First-principles data

Crystal, Space group, Theory, Remark, Result, lab value
HgZn2S3, Fdd2, r2SCAN+rVV10, -, formation energy per atom -0.71 eV/atom, -
(112)-oriented orthorhombic Mn₃Fe surface, Immm, r2SCAN, -, work function φ 4.62 eV, -
4H-CdTe, P6₃mc, r2SCAN, -, volume 35.2 Å3/atom, CdTe (F-43m): volume 34.01 Å³/atom (diffraction)
orthorhombic BaMg₅Au₂, Immm, r2SCAN, -, incompressibility 43 GPa, -
hexagonal Y₂CuGaGe₂, P6̄m2, r2SCAN, -, volume 20.0 Å3/atom, -
orthorhombic Ca₄GaSi₃, Pmm2, "r2SCAN, with independent particles", -, extinction coefficient k of the film at 365 nm 2.24; film n at 365 nm 2.59, -
triclinic K₂SnS₃, P1̄, r2SCAN, -, mass per unit volume 2.69 g cm⁻³; energy relative to competing phases -10 meV/atom; cohesion energy 3.39 eV/atom, -
orthorhombic NiBe₂, Fddd, r2SCAN, -, volume 8.5 Å3/atom, -
hexagonal CaZnSi, P6₃/mmc, r2SCAN, -, phonon-limited resistivity at 300 K along the most conductive direction (r2SCAN) 41.06 micro-ohm cm, -
antifluorite Mg₂Si, -, HSE06, -, "κL along a at 300 K (HSE06, BTE) 11.63 W/(m·K); BTE-calculated LTC along the b axis at 300 K using HSE06 11.63 W/(m·K); HSE06 κph(300 K) along the crystallographic c axis from the Peierls–Boltzmann equation 11.63 W/(m·K); κ-weighted median phonon MFP (HSE06, BTE, 300 K) 26.3 nm; orientation-averaged phonon thermal conductivity at 300 K excluding phonon-isotope scattering (BTE with the HSE06 hybrid functional) 12.48 W/(m·K); Γ_4ph/Γ_total of heat-carrying modes (300 K, BTE, HSE06) 7.9 %", "thermal conductivity 7.78 W/(m K) (300 K), thermal conductivity 7.9 W/(m K) (300 K)"
rhombohedral Ba₃Lu₄O₉, R3, "r2SCAN, of the electrons alone, at long wavelengths", -, birefringence 0.035; refractive index 2.003, -
orthorhombic K₅AsS₄Br₂, Amm2, r2SCAN, -, computed Kane energy at the minimum direct band gap 0.02 eV, -
monoclinic ordered ZnSiAs₀.₅P₁.₅, C2, G0W0 with spin-orbit coupling, -, computed bandgap 2.03 eV, -
tetragonal Ta₃Cu, P4/mmm, r2SCAN, -, magnetic moment per atom 0.00 Bohr magnetons per atom, -
trigonal LiTlZnSe₂, P3m1, r2SCAN, with spin-orbit coupling, energy relative to competing phases 33 meV/atom, -
monoclinic Lu₂WO₆, P2/c, "strained cells' levels (r2SCAN, without spin-orbit coupling)", -, deformation potential Ξ of the conduction band 0.8 eV, -